{"formula": "In2Al2N3As", "sg": "P3m1, no. 156", "xc": "PBEsol", "mean atomic volume [A^3/atom]": 15.6}
{"formula": "Hf2Au2InGa", "sg": "R3m, no. 160", "case": "superlattice with 1/1 periodicity", "xc": "WC", "mean atomic volume [A^3/atom]": 20.9}
{"formula": "Th2SnPbS6", "sg": "P-1, no. 2", "case": "superlattice with 2/2 periodicity", "xc": "r2SCAN", "mean atomic volume [A^3/atom]": 25.7}
{"formula": "Ga4Se4TeS", "sg": "Imm2", "case": "1 + 1 superlattice", "xc": "PBEsol", "mean atomic volume [A^3/atom]": 27.9}
{"formula": "PtGe2", "sg": "Pnnm, no. 58", "xc": "r2SCAN+rVV10", "mean atomic volume [A^3/atom]": 17.5, "expt.": "volume 17.39 Å³/atom (diffraction)"}
{"formula": "Sb", "sg": "I4_1/amd, no. 141", "xc": "PBEsol+D3(BJ)", "mean atomic volume [A^3/atom]": 26.8, "expt.": "Sb (R-3m): volume 30.20 Å³/atom (diffraction)"}
{"formula": "PtSi2", "sg": "Fm-3m, no. 225", "xc": "PET-OMAD-S (machine-learned potential)", "mean atomic volume [A^3/atom]": 15.9}
{"formula": "SrCaIr2O6", "sg": "Amm2, no. 38", "case": "superlattice with 1/1 periodicity", "xc": "SevenNet-l3i5 (machine-learned potential)", "mean atomic volume [A^3/atom]": 12.2}